Simulation summary

orthorhombic NbO₈Ti₃ (C222) ((001) biaxial strain, ε = -1%) was studied in PBE, where its total magnetic moment per atom equals 0.03 μ_B/atom.

monoclinic CrF₂O₃W (P2₁/m) was studied in PBE+U, where its total magnetic moment per atom equals 0.57 μ_B/atom.

rhombohedral FeLuNiO₄ (R3m) ((0001) biaxial strain, ε = -1%) was studied in PBE, where its total magnetic moment per atom equals 0.69 μ_B/atom.

Within LDA, α-Co (P6₃/mmc) (at 5 GPa) is found to have a total magnetic moment per atom of 1.52 μ_B/atom. Experiment gives Co (P63/mmc) at ambient pressure a saturation moment per atom of 1.715 μB (single crystal, Magnetic balance from -183 degC up).